[PET-MAD-S 1.6+D3(BJ) (machine-learned potential)] ordered In0.5Ga0.5S0.5Se0.5 in P-3m1, #164: volume = 25.2 Å³/atom
[GGA-PBE] CsCl-type SiRu in Pm-3m, #221, same cell size and shape as AlRu: density of states within about 0.2 eV of the Fermi level = 0.154 states/eV per atom
[HSE] Se in P3121: computed band gap = 1.07 eV [expt.: band gap 1.8 eV (grey (trigonal))]
[r2SCAN+D3(BJ)] CdPbSSe in R3m, #160, at p = 2 GPa: electron effective mass = 0.22 m_e
[SevenNet-0 (machine-learned potential)] ordered Sn0.5Si0.5O2 in I-4, #82: volume = 19.0 Å³/atom
[DFT-LDA] Zr2PbSrO6 in Pmm2, #25 (remark: doubtful): mean distance to the nearest neighbour = 2.131 Å
[GGA-PBEsol] MoW2O9 in Cmmm, #65, under uniaxial strain of -1.5% in the [010] direction: energy relative to the unstrained cell = 3.999 meV/atom, uniaxial stress, positive in tension = -5.391 GPa
[GGA-PBE] Cu2O in Pn-3m, +3% uniaxial strain along [111]: computed band gap = 0.34 eV [expt.: unstrained Cu2O (Pn-3m): band gap 2.0 eV (0 K)]
[DFT-LDA] InSc2YN4 in R3m, #160 (remark: doubtful: it includes the strain energy of another functional's geometry): formation energy = -1.70 eV/atom
[SevenNet-l3i5 (machine-learned potential)] LiInO in P4/mmm, #123: volume = 13.5 Å³/atom
[r2SCAN+rVV10] Fe2EuPAs in I4mm, #107, under uniaxial strain of -0.8% in the [100] direction: largest spin moment on one atom = 6.438 μB
[PBE+D3] CuLi in R-3m, #166: density of states within about 0.2 eV of the Fermi level = 0.327 states/eV per atom
[GGA-PBE] Ga2InAs3 in Cm, #8, sheared by +4.5% between the [100] and [010] axes: computed band gap = 0.00 eV
[SevenNet-0 (machine-learned potential)] InScO3 in Pm-3m, #221: lowest optical phonon at the zone centre (negative if imaginary) = -229.8 cm⁻¹
[RPBE] Ti2TaVSi4 in Pmmm: computed band gap = 0.00 eV
[vdW-DF-cx] fluorite ThO2: volume = 14.4 Å³/atom [expt.: volume 14.57 Å³/atom (diffraction)]